a Σ7(21$\bar{3}$0) ruthenium bicrystal with both B and Ta at the interface was studied in our DFT code (PBE), where its W$_{sep}$ equals 5.13 J/m^2, its solute segregation energy equals -1.50 eV per solute and its embrittlement energy equals -0.167 eV per solute.

Within r²SCAN+rVV10, sodium silver tantalum telluride (NaAg$_2$TaTe$_4$) in I$\bar{4}$2m, no. 121 is found to have a mass density of 6.38 g/cm3, an energy above the lowest-energy combination of other phases of 30 meV atom⁻¹ and a cohesive energy (E$_{coh}$) of 3.62 eV per atom.

The (0001) surface of CsYAu4 in P6/mmm was studied in r2SCAN meta-GGA, where its surface energy σ equals 0.33 J/m^2.

matlockite (PbClF) in P4/nmm was studied in HSE06+D3, where its calculated direct band gap equals 4.62 eV, its mass density equals 7.29 g/cm3 and its energy above the lowest-energy combination of other phases equals -41 meV atom⁻¹. As measured, PbClF (P4/nmm) has a band gap of 5.2 eV (single crystal, reflection spectroscopy) and a density of 7.05 g/cm³ (matlockite).

Si: the Si(001) surface with 1 B, 1 Cl and 2 Si added, structure 846e45 was studied in our DFT code (PBEsol), where its E − E$_{start}$ equals -0.84 eV.

Within VASP (HSE06 single points, Freysoldt), threefold vacancy beside Ti and Al in HfO2 at Δμ(O) = −0.4 eV (remark: Fermi level 2 eV below the conduction edge) is found to have a formation energy E$_f$ of 4.03 eV.

a 5-µm-thick 3C-AlGaN$_2$ drift layer with a doping concentration of 1.8 × 10¹⁶ cm⁻³ was studied in Band-to-band tunnelling model with HSE06 gap and PBE momentum matrix elements, where its log10 of the tunneling current density at breakdown equals -14.5 A/cm².

ordered Zr$_5$Sn$_{1.5}$Si$_{1.5}$ in P$\bar{6}$2m, no. 189 was studied in r2SCAN meta-GGA, where its mass density equals 6.67 g/cm3, its energy above the lowest-energy combination of other phases equals 67 meV atom⁻¹, its cohesive energy (E$_{coh}$) equals 5.74 eV per atom and its density of states at the Fermi level equals 0.44 per eV per atom.

Within VASP (PBEsol), ZnTe, doped with 10^17.62 cm⁻³ P, grown at 1000 °C with anion share 0.31 is found to have a log₁₀ of the hole density in cm⁻³ of 18.63, an acceptor level above the valence band maximum of 0.0447 eV, a log10 of the solubility limit in cm⁻³ of 20.28 and a supersaturation Δμ of -1.07 eV.

Within HSE06 hybrid DFT, cesium platinum iodide (Cs$_2$PtI$_6$) in Fm$\bar{3}$m, no. 225 is found to have a calculated direct band gap of 1.18 eV. Measurements on it find an optical gap of 1.3 eV (powder, UV-vis-NIR with integrating sphere).

CsAuAs$_4$O$_6$ in P6/mmm, no. 191 was studied in HSE06 hybrid DFT, where its calculated energy band gap equals 1.61 eV.

BaAlO(BO$_3$) in Pccn, no. 56 was studied in a learned potential, on slabs that it relaxed and DFT didn't, where its area-weighted surface energy of the Wulff shape (MLIP-relaxed slabs, no DFT relaxation) equals 0.58 J/m^2, its fractional contribution of the dominant facet family to the Wulff surface area, using MLFF-relaxed rather than DFT-relaxed slabs equals 43 %, its flatness of the equilibrium crystal shape from slabs relaxed with a machine-learning potential rather than DFT equals 1.52, its equilibrium morphology elongation (slabs optimised with an ML potential, not with DFT) equals 2.43 and its sphericity Ψ of the Wulff construction from slabs optimized with a machine-learned interatomic potential and not with DFT equals 0.76.